* BaSrZr2O6 [Amm2]: DFT (PBEsol) lowest optical phonon frequency at Γ (imaginary shown as negative) -29.47 cm^-1
* Cd2ZnS2Se [I-4m2, tetragonal], (001) in-plane biaxial strain of -1%: DFT (PBEsol) lowest optical phonon frequency at Γ (imaginary shown as negative) 39.19 cm^-1
* wurtzite gallium monophosphide, (0001) in-plane biaxial strain of +1.5%: r2SCAN+D3(BJ)-ATM lowest optical phonon frequency at Γ (imaginary shown as negative) 81.26 cm^-1, ε_∞ (isotropic average) 9.251, orientationally averaged refractive index in the long-wavelength limit 3.042 [experimental value: unstrained GaP (F-43m): electronic permittivity = 9.1 (300 K), refractive index = 3.02]
* Sr2ZrHfO6 [I4/m]: DFT (PBEsol) lowest optical phonon frequency at Γ (imaginary shown as negative) -73.96 cm^-1
* LiSbS2 [R-3m, rhombohedral], same cell size and shape as LiSbSe2: PBE+D3 lowest optical phonon frequency at Γ (imaginary shown as negative) -118.0 cm^-1
* RuMoN2 [P3m1, trigonal]: SevenNet-l3i5 (machine-learned potential) lowest optical phonon frequency at Γ (imaginary shown as negative) -111.9 cm^-1
* CuCdS2 [C2/m]: PET-OMAD-S (machine-learned potential) lowest optical phonon frequency at Γ (imaginary shown as negative) 70.61 cm^-1
* SrGa2 [P6/mmm], +1.6% uniaxial strain along [1-100], other dimensions held: DFT (PBEsol) lowest optical phonon frequency at Γ (imaginary shown as negative) 70.35 cm^-1
* Rb2PbCdF6 [P4/mmm]: PET-MAD-S 1.6 (machine-learned potential) lowest optical phonon frequency at Γ (imaginary shown as negative) -104.1 cm^-1
* wurtzite copper monoiodide: DFT (PBE) lowest optical phonon frequency at Γ (imaginary shown as negative) 41.30 cm^-1
* C15 TaV2, +2% [001] uniaxial strain: DFT (r2SCAN) lowest optical phonon frequency at Γ (imaginary shown as negative) 114.1 cm^-1
* CoAuZn2 [P4/mmm, tetragonal]: PET-OMat-S (machine-learned potential) lowest optical phonon frequency at Γ (imaginary shown as negative) 97.40 cm^-1
* Nb3V3Mn2 [R3m, rhombohedral]: PET-OMat-S (machine-learned potential) lowest optical phonon frequency at Γ (imaginary shown as negative) 136.3 cm^-1
* GaSb [P4/mmm], on the lattice of AlSb: DFT (PBEsol) lowest optical phonon frequency at Γ (imaginary shown as negative) 91.10 cm^-1
* TeO3 [R-3c], +2.25% shear strain between [0001] and [11-20]: MACE-MPA-0+D3(BJ) (machine-learned potential) lowest optical phonon frequency at Γ (imaginary shown as negative) 211.7 cm^-1
* AlVO3 [Pm-3m, cubic]: DFT (PBEsol) lowest optical phonon frequency at Γ (imaginary shown as negative) -275.3 cm^-1
* ordered Hg0.8Cd0.2Te [Imm2, orthorhombic]: MACE-MPA-0+D3(BJ) (machine-learned potential) lowest optical phonon frequency at Γ (imaginary shown as negative) 19.70 cm^-1
* Cu2GaAlO4 [C2/m, monoclinic]: DFT (PBE) lowest optical phonon frequency at Γ (imaginary shown as negative) 99.02 cm^-1
* TaSi5Ge6 [P-4m2]: PET-OMAD-S (machine-learned potential) lowest optical phonon frequency at Γ (imaginary shown as negative) 16.46 cm^-1
* YPaO4 [I41/amd, tetragonal], (001) in-plane biaxial strain of +4.5%: r2SCAN+D3(BJ) lowest optical phonon frequency at Γ (imaginary shown as negative) 98.07 cm^-1, ε_∞ (isotropic average) 5.063, orientationally averaged refractive index in the long-wavelength limit 2.250, birefringence (n_e − n_o) -0.009
* orthorhombic-II hafnium(IV) oxide: DFT (PBE) lowest optical phonon frequency at Γ (imaginary shown as negative) 77.79 cm^-1, ε_∞ (isotropic average) 5.657, orientationally averaged refractive index in the long-wavelength limit 2.378 [experimental value: HfO2 (phase not stated): electronic permittivity = 4 (from refractive index squared), refractive index = 1.95 (infrared)]
* Zn3O4 [Fd-3m, cubic]: PET-OMat-S (machine-learned potential) lowest optical phonon frequency at Γ (imaginary shown as negative) 114.4 cm^-1
* InAgB2C2 [P-3m1, trigonal]: PET-OMat-S (machine-learned potential) lowest optical phonon frequency at Γ (imaginary shown as negative) -96.71 cm^-1
* 1T-hafnium(IV) selenide: rev-vdW-DF2 lowest optical phonon frequency at Γ (imaginary shown as negative) 94.06 cm^-1